Computed values

With r2SCAN, we obtain for Zn3Hf3N (space group No. 227) a ΔH_f of -0.79 eV atom⁻¹.
Calculations on neutral v(Ti) (13-fold site) in Co2IrTi3 (space group No. 123) (cell size N_atoms = 24) with r2SCAN (remark: doubtful: a label or description may not fit the structure that was computed) yield a net spin magnetic moment per cell of 7.184 Bohr magnetons.
Calculations on Zn3MgSe3Te(11-20) surface (space group No. 156) (8.2 Å thin film) with HSE06 yield an avg. NN distance r_NN of 2.457 Å, a vertical distance between the film's topmost and bottommost nuclei of 6.989 Å and a minimum interatomic distance of 2.376 Å.
With vdW-DF-C09, we obtain for ZnCd3Ta2N6 (space group C2/m) a harmonic mean of the directional hole effective masses of 0.542 mₑ.
With r2SCAN, we obtain for the (11-20) surface of SrLaCu2As2 (space group P-3m1) (6.2 Å film) an avg. NN distance r_NN of 2.630 Å, a vertical distance between the film's topmost and bottommost nuclei of 4.353 Å and a minimum interatomic distance of 2.371 Å.
Calculations on AgPtZr4 (space group No. 123) with EAM (force field) yield a bulk modulus B of 119 GPa.
Calculations on hexagonal WN (space group No. 187) with r²SCAN-L yield a V/N of 10.4 Å^3/atom. When it is measured, the volume is 10.23 Å³/atom (diffraction).
With PBEsol, we obtain for the (100) surface of Ti5In2Sb (space group I4/mmm) (4.1 Å film) a work function of 4.13 eV.